First-principles data

Within r2SCAN meta-GGA, Hf₂S₃Te (P3m1) is found to have a density of states within about 0.2 eV of the Fermi level of 0.177 states/eV per atom.

Within MACE-MPA-0 (machine-learned potential), β-AlCo is found to have a volume of 11.6 Å³ per atom.

Within r2SCAN+D3(BJ), SnZrSe₄ (P-3m1) ((0001) plane strained biaxially by -1%) is found to have an energy relative to the unstrained cell of 2.380 meV/atom and a mean in-plane stress, positive in tension of -1.445 GPa.

SnMg₂SiN₄ (I-4) (+0.8% [001] uniaxial strain) was studied in PET-OMAD-S+D3(BJ) (machine-learned potential), where its energy relative to the unstrained cell equals 0.156 meV/atom and its uniaxial stress, positive in tension equals 0.553 GPa.

C15 TaV2 (Fd-3m) (+0.75% uniaxial strain along [001]) was studied in PET-MAD-S 1.6 (machine-learned potential), where its volume equals 15.0 Å³ per atom. When unstrained TaV2 (Fd-3m) is measured, the volume is 15.29 Å³/atom (diffraction).

TiFe₂SrO₆ (R3) was studied in TPSS, where its net magnetic moment equals 0.00 μB per atom.

4H-ZnS (P6₃mc) was studied in r2SCAN meta-GGA (remark: without LO-TO splitting), where its highest zone-center phonon frequency equals 340 cm⁻¹. In experiments on ZnS (F-43m), the highest zone-centre phonon is 277.5 cm⁻¹ (16 K, Raman scattering).

Within PW91, HfZrCN (P3m1) is found to have a formation energy of -1.37 eV per atom.

Within DFT (PBE), Ga₃GdO₆ (C2/m) is found to have a largest spin moment on one atom of 6.789 μB.

Within PW91+U, SnCoAg₂O₄ (C2/m) (antiferromagnetic order between adjacent (001) planes) is found to have a largest spin moment on one atom of 2.723 μB.

Within PET-MAD-S 1.6 (machine-learned potential), Zn₂CdO₃ (Cmc2₁) is found to have a volume of 13.1 Å³ per atom.

coesite (SiO2) (C2/c) (-1.5% biaxial strain in the (001) plane) was studied in Vashishta (force field), where its volume equals 11.5 Å³ per atom. In the lab, unstrained SiO2 (C2/c) shows a volume of 11.38 Å³/atom (diffraction).

Within HSE06@PBE, perovskite ZrBaS₃ (Pnma) is found to have a computed smallest direct gap of 1.718 eV. In experiments on it, the band gap is 1.96 eV (orthorhombic perovskite, single crystal, 80 K, photoluminescence).

WCaBa₂O₆ (I4/m) was studied in DFT (PBE), where its lowest optical phonon at the zone centre (negative if imaginary) equals 23.37 cm⁻¹, its mean electronic relative permittivity equals 4.472, its long-wavelength refractive index (mean over directions) equals 2.115 and its birefringence (extraordinary less ordinary index) equals 0.016.

WSnS4 (P-3m1) was studied in PBE+D3(BJ), where its formation energy equals -0.50 eV per atom.

Within PBE0@PBE, Na₂H₆SeSO₁₀ (P1) is found to have a computed band gap of 6.88 eV.

bct Sn (I4/mmm) was studied in DFT (PBEsol), where its density of states within about 0.2 eV of the Fermi level equals 0.546 states/eV per atom, its mean Fermi velocity equals 15.24 10⁵ m/s, its shear modulus (Hill average) equals 13.12 GPa, its Young's modulus (Hill average) equals 36.52 GPa, its elastic constant C11 equals 62.09 GPa and its elastic constant C12 equals 49.48 GPa. Measurements on Sn (I41/amd) find a shear modulus of 18.4 GPa (cast). Measurements on Sn (β, I41/amd) find a Young's modulus of 50 GPa (298 K).

Within rev-vdW-DF2, WNbSi₄ (C2/m) (-0.75% [010] uniaxial strain) is found to have a density of states within about 0.2 eV of the Fermi level of 0.266 states/eV per atom.

V₃MoSe₈ (C2/m) ((001) plane strained biaxially by -0.8%) was studied in DFT (PBEsol), where its net magnetic moment equals 0.27 μB per atom.

Within DFT (PBE), ZrHfO₄ (P-4m2) (biaxially strained by +1% in the (110) plane, cell otherwise fixed) is found to have an energy relative to the unstrained cell of 2.620 meV/atom and a mean in-plane stress, positive in tension of 3.889 GPa.

Within DFT (PBE), LiCr2InF8 (I422) (-1.2% biaxial strain in the (001) plane) is found to have a largest spin moment on one atom of 3.661 μB, an energy relative to the unstrained cell of 1.957 meV/atom and a mean in-plane stress, positive in tension of -1.594 GPa.

Within PET-OMat-S (machine-learned potential), Mn₂PBr (Cm) (+2% [100] uniaxial strain) (remark: doubtful: it relaxed to a cell whose proportions differ from the given one's by over 8%) is found to have a volume of 18.2 Å³ per atom.

MnNiGa2 (Fm-3m) was studied in DFT-LDA, where its formation energy equals -0.21 eV per atom.

cubic K₂TeCl₆ (Fm-3m) was studied in GW (G₀W₀@PBE), where its computed smallest direct gap equals 4.336 eV.

Within PET-OMat-S (machine-learned potential), a two-dimensional crystal of CdBr₂ is found to have a mean in-plane Young's modulus of the sheet of 21.63 N/m.

Ba2OTe (R-3m) (+1.5% biaxial strain in the (11-20) plane) was studied in HSE06@PBE, where its computed band gap equals 1.56 eV. Experimentally, unstrained Ba2OTe (P4/nmm) has a band gap of 2.93 eV (single crystal, optical absorption edge).

A two-dimensional crystal of InS (uniaxially strained in-plane by -1.5%, normal to a shortest lattice vector) was studied in PBE+SOC, where its ionization potential equals 6.28 eV.

Within Stillinger-Weber (force field), Cd₂SSe (C2) is found to have a volume of 26.2 Å³ per atom.

AlPbCuAs₂ (Pmmm) was studied in r2SCAN meta-GGA (remark: doubtful), where its density of states at the Fermi level equals 0.290 states/eV per atom.

Pb₃Si (R3m) was studied in DFT (PBE), where its bulk modulus equals 32 GPa.

Sn₃C₂Ge (P6₃mc) ((11-20) plane strained biaxially by -1.5%) was studied in DFT (PBEsol), where its lattice constant a equals 3.722 Å, its lattice constant c equals 18.93 Å, its density equals 6.537 g/cm³, its mean distance to the nearest neighbour equals 2.242 Å, its shortest distance from Ge to its first shell of neighbours equals 2.502 Å and its longest distance from Ge to its first shell of neighbours equals 2.601 Å.

Within DFT-LDA, a two-dimensional crystal of Ga₂TeSe (remark: doubtful) is found to have an electron affinity of 3.89 eV.